Simulation summary

sibirskite (CaBO₂(OH)), (102̄) surface plane | DFT-r2SCAN | surface formation energy: 0.60 J/m2
Pb₃AsI₃ (P2₁/m) | r2SCAN+rVV10 | shear elastic modulus: 13 GPa | elastic modulus: 33 GPa
pyrite-type ZnSe₂ | DFT-HSE06 | calculated direct band gap: 1.93 eV
Ba₂CdTe₃ (Pnma) | DFT-r2SCAN | cell volume per atom: 38.3 Å3/atom [experiment: volume 37.20 Å³/atom (293 K, diffraction)]